GGA-PBEsol run on Pb6Sn2Se3Te5 (Amm2), +0.5% biaxial strain in the (001) plane finished: maximum distance from Se to its first-shell neighbors = 3.159 angstrom, strain perpendicular to the (001) plane = -0.055 %
GGA-PBE run on brookite titanium dioxide finished: lattice parameter a = 5.180 angstrom, lattice parameter b = 9.270 angstrom, lattice constant c = 5.507 angstrom, ρ_calc = 4.013 g/cm3, average distance from each atom to its closest neighbor = 1.891 angstrom, minimum nearest-neighbour distance for Ti = 1.869 angstrom; vs measured: a = 9.19 Å (oP24, on the paper's own axes), density 4130 kg/m³ (brookite, calculated from lattice parameters)
PET-OMat-S (machine-learned potential) run on rhombohedral SnSi₆Ge₇ (#146) (remark: without LO-TO splitting) finished: highest Γ-point phonon frequency = 391 cm-1
r2SCAN meta-GGA run on orthorhombic germanium dioxide (#56) finished: atomic volume = 16.1 Å³ per atom; vs measured: GeO2 (P42/mnm): volume 9.22 Å³/atom (diffraction)
GGA-PBEsol run on rock-salt cesium chloride (#225) finished: lattice parameter a = 6.900 angstrom, ρ_calc = 3.404 g/cm3, average distance from each atom to its closest neighbor = 3.450 angstrom, smallest first-neighbour distance of cesium = 3.450 angstrom, maximum distance from Cs to its first-shell neighbors = 3.450 angstrom; vs measured: a = 7.11 Å (β (rock salt), above 730 K), density 3.23 g/cm³ (halite type, high-temperature phase)
PET-OMAD-S (machine-learned potential) run on cubic Al₃Fe (#221), biaxial ε∥ = -2.4%, (110) plane finished: atomic volume = 12.9 Å³ per atom
DFT-LDA run on AgCuCl2 (P3m1), +3.6% biaxial strain in the (0001) plane finished: hole effective mass (harmonic mean over directions) = 0.608 m₀, E_strained − E_unstrained = 5.383 meV per atom, average in-plane stress (tensile positive) = 1.327 GPa
PBE+D3(BJ) run on Mo3ReS7Se (P3m1), +1% biaxial strain in the (0001) plane finished: total magnetic moment per atom = 0.04 μB/atom
GGA-PBEsol run on CrS2 (Fd-3m), spins alternating (001) planes finished: total magnetic moment per atom = 0.00 μB/atom
GGA-PBE run on NaFeO2 (C2/m), -1.5% biaxial strain in the (001) plane finished: lattice parameter a = 5.293 angstrom, lattice parameter b = 2.967 angstrom, lattice constant c = 5.695 angstrom, ρ_calc = 4.333 g/cm3, average distance from each atom to its closest neighbor = 2.114 angstrom, smallest first-neighbour distance of oxygen = 2.028 angstrom; vs measured: unstrained NaFeO2 (phase not stated): density 4.05 g/cm³
GGA-PBE run on tetragonal Sr₂TiRuO₆ (#123) finished: ΔEf = -2.46 eV per atom
DFT-LDA run on trigonal HfSi₂C₃ (#156) (remark: doubtful: it includes the strain energy of another functional's geometry) finished: ΔEf = 0.51 eV per atom
GGA-PBEsol run on rhombohedral Ti₂CN (#166), ε_[0001] = +0.8%, uniaxial finished: atomic volume = 9.6 Å³ per atom
DFT-LDA run on CO2 (P6222), at 9 GPa finished: atomic volume = 7.6 Å³ per atom; vs measured: CO2 (Pa-3) at ambient pressure: volume 14.82 Å³/atom (150 K, diffraction)
GGA-PBEsol run on rhombohedral RhCo (#166), -3% biaxial strain in (112̄0), no Poisson relaxation finished: total magnetic moment per atom = 0.82 μB/atom
Stillinger-Weber (force field) run on trigonal Zn₆SeSTe₄ (#143) finished: incompressibility = 76 GPa
DFT-LDA run on LiMg2Sn (Cm), +1.5% shear strain between [100] and [010] finished: average distance from each atom to its closest neighbor = 2.952 angstrom, smallest first-neighbour distance of magnesium = 3.007 angstrom, maximum distance from Mg to its first-shell neighbors = 3.330 angstrom
GGA-PBEsol run on Sr2CrHfO6 (Fm-3m) finished: total magnetic moment per atom = 0.20 μB/atom
rVV10 run on orthorhombic BaPbZr₂O₆ (#25), uniaxial [001] strain of +3%, laterally clamped finished: E_strained − E_unstrained = 7.182 meV per atom, uniaxial stress (+ tensile, − compressive) = 4.736 GPa
GGA-PBEsol run on tetragonal ordered Ge₀.₅Si₀.₅ZrO₄ (#82) finished: calculated direct band gap = 4.223 eV
GLLB-SC run on cubic tin nitride (#220) finished: calculated direct band gap = 1.258 eV; vs measured: Sn3N4 (γ, spinel, Fd-3m): band gap 1.55 eV
GGA-PBEsol run on cubic MoCoSi (#216) finished: density of states within about 0.2 eV of the Fermi energy = 1.331 states/eV per atom, Fermi velocity averaged over the Fermi surface = 1.855 10⁵ m/s, Voigt–Reuss–Hill shear modulus = 89.86 GPa, polycrystalline Young's modulus (Hill) = 237.7 GPa, elastic stiffness coefficient c11 = 342.6 GPa, elastic stiffness coefficient c12 = 163.8 GPa
HSE06@PBE run on BaCaZr2O6 (I-42m) finished: calculated energy band gap = 5.51 eV
PBE+D3(BJ) run on hexagonal WAsI (#187) finished: atomic volume = 20.7 Å³ per atom
GGA-PBEsol run on Hg2SnSe2Te (Imm2), on the lattice of Pb2SnSe2Te finished: average distance from each atom to its closest neighbor = 2.918 angstrom, mean bond length between the Hg site and its 6 nearest neighbours = 3.106 angstrom
optB88-vdW run on HfSnS4 (Cmmm), +0.75% uniaxial strain along [100] finished: density of states within about 0.2 eV of the Fermi energy = 0.072 states/eV per atom
GGA-PBE run on MoPtS₂Te₂, nanosheet finished: average distance from each atom to its closest neighbor = 2.509 angstrom, separation of the outermost nuclei along the surface normal = 3.682 angstrom, lattice parameter a = 3.485 angstrom, lattice parameter b = 6.020 angstrom, mean bond length between the Mo site and its 6 nearest neighbours = 2.591 angstrom
GGA-PBE run on tetragonal Fe₆Co₆PtNi (#99), biaxial ε∥ = +0.5%, (100) plane finished: total magnetic moment per atom = 2.01 μB/atom
GGA-PBEsol run on tetragonal ordered CuMnAs₀.₅P₀.₅ (#99) (remark: not the ground state) finished: total magnetic moment per atom = 0.71 μB/atom
GW (G0W0 from PBE) run on cubic strontium hydride fluoride (#216), +1.5% biaxial strain in (001), no Poisson relaxation finished: calculated energy band gap = 7.37 eV
DFT-LDA run on orthorhombic ordered Hf₀.₇₅Zr₀.₂₅O₂ (#38) finished: calculated direct band gap = 4.415 eV
optB88-vdW run on WMoS4 (Pmma), at 2 GPa finished: electron band mass = 0.57 m₀